Computed values

Formula & Symmetry & System & lab value & Theory & Remark & Result \\
\hline
WTiZrSnS8 & P-1, #2 & - & - & HSEsol & - & volume 21.3 Å³ per atom \\
Ag8SF6 & R-3, #148 & - & - & SG4 & - & shear modulus (Hill average) 6.64 GPa; Young's modulus (Hill average) 19.32 GPa; elastic constant C11 83.12 GPa; elastic constant C12 71.29 GPa; elastic constant C13 66.09 GPa; elastic constant C33 73.70 GPa \\
KLa2TaS4O2 & P-1 & - & - & HSE06 & doubtful & hole mass (harmonic mean over directions) 2.144 m_e \\
TiPdGe & P-62m, #189 & +1% uniaxial strain along [11-20], other dimensions held & - & N12 & - & density of states within about 0.2 eV of the Fermi level 0.494 states/eV per atom; energy relative to the unstrained cell 1.027 meV/atom; uniaxial stress, positive in tension 2.542 GPa \\
YK2BiSeS3 & Pm & - & - & r2SCAN+rVV10 & - & volume 26.9 Å³ per atom \\
Ti2Pt2GePb & R3m, #160 & - & - & B3LYP & - & calculated band gap 1.60 eV \\
Fr2Ag5AuS4 & C2/m, #12 & - & - & BEEF-vdW & - & energy of formation -0.52 eV per atom \\
ZrTiSe2Te2 & P3m1, #156 & - & - & r2SCAN+D3(BJ) & - & density of states within about 0.2 eV of the Fermi level 0.279 states/eV per atom \\
RhPdCuAl & F-43m, #216 & at 6 GPa & - & SOGGA & - & volume 12.6 Å³ per atom \\
Li4HgSb2 & R-3m, #166 & - & - & PET-OMAD-S+D3(BJ) (machine-learned potential) & - & volume 23.1 Å³ per atom \\
Cu5Sn & C2/m, #12 & - & - & PBEsol & - & energy of formation 0.01 eV per atom \\
BaAuAlGe2 & I4mm, #107 & - & - & r2SCAN+SOC & - & calculated band gap 0.00 eV \\
Au3Sn4 & C2/m & - & - & r2SCAN & - & density of states within about 0.2 eV of the Fermi level 0.362 states/eV per atom; shear modulus (Hill average) 14.20 GPa; Young's modulus (Hill average) 40.20 GPa; Poisson's ratio (Hill average) 0.415; longitudinal speed of sound in a polycrystal 3.053 km/s; transverse speed of sound in a polycrystal 1.161 km/s \\
TiAu2 & I4/mmm, #139 & +2.4% uniaxial strain along [100], other dimensions held & - & MACE-MPA-0 (machine-learned potential) & without LO-TO splitting & top optical phonon 194 cm⁻¹ \\
zinc-blende GaN & F-43m & -1.5% uniaxial strain along [111] & - & PBEsol & - & energy relative to the unstrained cell 3.160 meV/atom; uniaxial stress, positive in tension -5.418 GPa \\
B4As3N & P-43m, #215 & - & - & PBEsol0 & - & volume 11.2 Å³ per atom \\
TiNb & I4/mmm, #139 & - & - & PBEsol & - & volume 17.0 Å³ per atom \\
ZrMoZn4 & F-43m, #216 & - & - & PBEsol+DMFT & - & largest lasting moment of a d shell in the paramagnet 0.229 μB; largest instantaneous moment of a d shell 1.796 μB; mass enhancement of the quasiparticles 1.124 \\
Mg4VO5 & I4/m, #87 & - & - & PBEsol & not the ground state & elastic constant C44 115.8 GPa; largest spin moment on one atom 2.276 μB; Poisson's ratio (Hill average) 0.212; longitudinal speed of sound in a polycrystal 8.989 km/s; transverse speed of sound in a polycrystal 5.431 km/s; elastic Debye temperature 845.6 K \\
SiGe & P3m1 & - & Si0.5Ge0.5 (diamond-type random alloy, Fd-3m): highest zone-centre phonon 490 cm⁻¹ (film, 300 K, Raman scattering) & PBEsol & without LO-TO splitting & top optical phonon 406 cm⁻¹ \\
Li4ZnN2 & R-3m, #166 & - & - & HSE06 & - & calculated band gap 2.07 eV \\
VMn2Al & Fm-3m, #225 & - & - & SevenNet-0 (machine-learned potential) & without LO-TO splitting & top optical phonon 323 cm⁻¹ \\
LaNiAl4Ge2 & R-3m, #166 & +1% biaxial strain in the (0001) plane & - & r2SCAN & - & volume 19.8 Å³ per atom \\
TiCrC2 & R3m, #160 & on the lattice of TiMoC2 & - & WC & - & calculated band gap 0.00 eV \\